With DFT-LDA, we obtain for MoO$_{5}$Re (Cc) (remark: doubtful: the average over energy may be far from the value at the Fermi level itself, and can even change the other way) a density of states within about 0.4 eV of the Fermi level of 0.360 states/eV per atom. Calculations on GeO$_{8}$SiW$_{2}$ (Cmm2) with PET-OMat-S (machine-learned potential) yield a bulk modulus of 224 GPa. With PET-MAD-S 1.6 (machine-learned potential), we obtain for Ag$_{2}$H$_{8}$SnZn (P3m1) a formation energy of 0.49 eV per atom. With PET-OMat-S (machine-learned potential), we obtain for AgAl$_{4}$Ni$_{2}$Ru (P4/mmm) a bulk modulus of 150 GPa. Calculations on C$_{2}$Ge$_{2}$Si$_{3}$Sn (P3m1) with DFT (PBE) (remark: doubtful: it includes the strain energy of another functional's geometry) yield a formation energy of 0.20 eV per atom. When MoSe4W (alloy, P63/mmc) is measured, the smallest direct gap is 1.56 eV (optical absorption at room temperature). Calculations on MoSe$_{4}$W (P-6m2) with GW (G0W0@PBEsol) yield a computed smallest direct gap of 1.762 eV. Calculations on IrMoO5 (Amm2) with DFT (PBEsol) yield a formation energy of -1.37 eV per atom. With RPBE, we obtain for LaSi$_{8}$Sr$_{3}$ (R32) a density of states within about 0.4 eV of the Fermi level of 0.355 states/eV per atom. With DFT (PBE), we obtain for AlTa (P4/mmm) a lowest optical phonon at the zone centre (negative if imaginary) of 210.8 cm⁻¹. With DFT (PBE), we obtain for Rb2PbO3 (Cmc21) (-2% biaxial strain in the (001) plane) an energy relative to the unstrained cell of 4.577 meV/atom and a mean in-plane stress, positive in tension of -1.681 GPa. Calculations on GeSc$_{4}$Te$_{7}$ (P-3m1) ((0001) plane strained biaxially by -0.8%) with vdW-DF-cx yield a volume of 28.8 Å³ per atom. In experiments on MgO (Fm-3m), the volume is 9.34 Å³/atom (diffraction). Calculations on wurtzite MgO (P63mc) with PBE+D3(BJ) yield a volume of 12.2 Å³ per atom. Calculations on Ca5TiMn4O15 (Pmm2) with PBE+U yield a lattice constant a of 3.778 Å, a lattice constant b of 18.92 Å and a lattice constant c of 3.952 Å. Calculations on a two-dimensional crystal of GeSe$_{4}$Sn with DFT (PBE) yield an ionization energy of 5.70 eV. With RPBE, we obtain for BrCl$_{3}$Cs$_{4}$ (Pmmm) (remark: doubtful: it includes the strain energy of another functional's geometry) a formation energy of -1.71 eV per atom. With MACE-MPA-0 (machine-learned potential), we obtain for Pb4FeRuTa2O12 (I4/mmm) (-2% uniaxial strain along [100]) an energy relative to the unstrained cell of 2.952 meV/atom and a uniaxial stress, positive in tension of -3.552 GPa. Experimentally, unstrained AgCl (Fm-3m) has a refractive index of 2.071 (at 589.3 nm). Experimentally, unstrained AgCl (NaCl type, Fm-3m) has an electronic permittivity of 4 (infrared reflectivity oscillator fit). With DFT (PBEsol), we obtain for B1 silver chloride ((110) plane strained biaxially by +3%) a lowest optical phonon at the zone centre (negative if imaginary) of 73.44 cm⁻¹, a mean electronic relative permittivity of 5.431 and a long-wavelength refractive index (mean over directions) of 2.330. Calculations on MoN$_{2}$Nb (P4/mmm) with DFT (PBEsol) (remark: without LO-TO splitting) yield a highest zone-center phonon of 449 cm⁻¹. In the lab, Ni (Fm-3m) shows a C12 of 151 GPa, a C44 of 123.5 GPa (fcc, single crystal, 300 K, adiabatic) and an ordered moment of 0.6 μB (fcc, for Ni, 0 K, neutron diffraction). With DFT-LDA, we obtain for fcc nickel an elastic constant C12 of 208.2 GPa, an elastic constant C44 of 153.0 GPa and a largest spin moment on one atom of 0.578 μB. Calculations on Hf4Nb (P-3m1) (at 0.5 GPa) with AM05 yield a density of states within about 0.2 eV of the Fermi level of 0.894 states/eV per atom. With r2SCAN meta-GGA, we obtain for FeNaO$_{6}$Sn$_{2}$ (C2/c) ((001) plane strained biaxially by -1.6%) (remark: not the ground state) an electron effective mass of 2.19 electron masses. Calculations on BiSb3Se2Te4 (R3m) (-1.5% biaxial strain in the (0001) plane) with DFT-LDA yield a volume of 29.5 Å³ per atom. Measurements on RbAuSe (Cmcm) find a = 6.782, b = 8.332, c = 6.744 Å (diffraction, on the paper's own axes). Calculations on RbAuSe (Cmcm) with DFT (PBEsol) yield a lattice constant a of 6.762 Å, a lattice constant b of 8.361 Å, a lattice constant c of 6.788 Å, a density of 6.255 g/cm³, a mean distance to the nearest neighbour of 2.760 Å and a shortest distance from Se to its first shell of neighbours of 2.423 Å. With DFT (PBEsol), we obtain for Al$_{2}$GaO$_{6}$Sc (R3) a formation energy of -2.93 eV per atom.